DFT results

4H-metallic silver [P63/mmc], initial space group P63/mmc by PBEsol => density 10.76 g/cm³, mean distance to the nearest neighbour 2.853 Å, lattice constant a 2.853 Å, lattice constant c 9.445 Å, shortest distance from Ag to another atom 2.853 Å [experimental value: a = 2.886, c = 10 Å (diffraction); Ag (Fm-3m): density 10.5 g/cm³ (pure)]